Computed values

[GGA-PBE] Ba₂CaHf₃O₉ (space group P4/mmm, #123) (remark: doubtful): orientationally averaged effective hole mass (harmonic average) = 1.297 m0
[MACE-MPA-0 (machine-learned potential)] Ca₂RuH₆ (space group Fm-3m, #225): speed of sound (longitudinal, polycrystalline) = 5.709 km/s, S-wave velocity of the polycrystalline material = 3.488 km/s, elastic Debye temperature θ_D = 523.0 K
[Stillinger-Weber (force field)] Zn₄S₂SeTe (space group P3m1, #156): G_H = 37.18 GPa, VRH Young's modulus = 98.68 GPa, elastic constant C11 = 165.2 GPa, elastic constant C12 = 82.24 GPa, elastic constant C13 = 60.46 GPa, elastic constant C33 = 131.2 GPa
[MACE-MPA-0 (machine-learned potential)] Ge₂CTe₆ (space group C222, #21): lowest optical-branch frequency at the BZ center (negative for an imaginary mode) = -31.07 cm^-1
[DFT-LDA] HZO (HfZrO₄) (space group P-4m2, #115): computed electronic band gap = 4.15 eV
[PBE+D3(BJ)] Hf₂SSeTe₂ (space group P3m1, #156), P3m1-type order, 30% pairs of dissimilar atoms: average volume per atom = 25.7 Å³ per atom
[r2SCAN meta-GGA] Hg2SSe (space group P3m1): lowest optical-branch frequency at the BZ center (negative for an imaginary mode) = 17.61 cm^-1
[GGA-PBE] lithium thiophosphate (Li₃PS₄) (space group I-42m, #121), biaxial ε_∥ = +1.5%, (110) plane: unit-cell edge length a = 5.588 Å, lattice constant c = 10.34 Å, mass density = 1.852 g/cm^3, average nearest-neighbor distance = 2.218 Å, shortest center-to-vertex distance in the Li coordination polyhedron = 2.428 Å, first-shell Li bond distance (max.) = 2.595 Å
[revPBE+U] CaCr2O4 (space group Fd-3m), spins ferromagnetic: computed electronic band gap = 3.47 eV
[WC] Cd₂GaIn₃O₈ (space group R-3m, #166): computed smallest valence-to-conduction band gap at the same k-point = 0.990 eV
[GGA-PBEsol] MnCoNi₂ (space group Pmm2, #25): unit-cell edge length a = 3.478 Å, b lattice parameter = 3.496 Å, lattice constant c = 10.42 Å, mass density = 9.092 g/cm^3, average nearest-neighbor distance = 2.448 Å, shortest center-to-vertex distance in the Ni coordination polyhedron = 2.443 Å
[MACE-MPA-0 (machine-learned potential)] HfZrTiS6 (space group P3m1): average volume per atom = 17.6 Å³ per atom
[MACE-MPA-0 (machine-learned potential)] HfSi₂O₆ (space group C2/c, #15): lowest optical-branch frequency at the BZ center (negative for an imaginary mode) = 97.64 cm^-1
[PW91] zinc-blende hafnium nitride, biaxial ε_∥ = +1.2%, (001) plane: average volume per atom = 15.0 Å³ per atom [experiment: unstrained HfN (Fm-3m): volume = 11.53 Å³/atom (diffraction)]
[GGA-PBE] sodium chromite (NaCrO₂) (space group C2/m, #12): average volume per atom = 10.4 Å³ per atom
[DFT-LDA] Al₄P₃As (space group Amm2, #38): average volume per atom = 20.7 Å³ per atom
[r2SCAN meta-GGA] TaNbSe5 (space group P1): average volume per atom = 26.9 Å³ per atom
[DFT-LDA] CaFCl (space group P4/nmm), +1.5% biaxial strain in the (001) plane, other dimensions held: average nearest-neighbor distance = 2.514 Å, shortest center-to-vertex distance in the F coordination polyhedron = 2.313 Å, first-shell F bond distance (max.) = 2.313 Å
[GGA-PBEsol] AlB2-type titanium diboride (space group P6/mmm, #191): average volume per atom = 8.4 Å³ per atom [experiment: volume = 8.59 Å³/atom (diffraction)]
[GGA-PBEsol] WNi₂Al (space group Fm-3m, #225), at a pressure of 16 GPa: average volume per atom = 11.8 Å³ per atom
[DFT-LDA] Sn₆SSe₅ (space group Amm2, #38) (remark: doubtful: it includes the strain energy of another functional's geometry): formation energy from the elements = -0.38 eV atom⁻¹
[PET-MAD-S 1.6 (machine-learned potential)] TiTaNbN₃ (space group Pmm2, #25), [001] axis strained by +2%, remaining dimensions unchanged: strain energy = 6.898 meV/atom, uniaxial normal stress (compression negative) = 10.37 GPa
[PBE+D3] LAO (LaAlO₃) (space group Imma, #74), ε_biax = -3% in the (001) plane, all other strains zero: orientationally averaged effective hole mass (harmonic average) = 0.971 m0
[GGA-PBEsol] HfMoN₂ (space group P-6m2, #187): mass density = 11.86 g/cm^3, average nearest-neighbor distance = 2.180 Å, unit-cell edge length a = 2.979 Å, lattice constant c = 5.509 Å, average nearest-neighbor distance at the 6-coordinate Mo site = 2.157 Å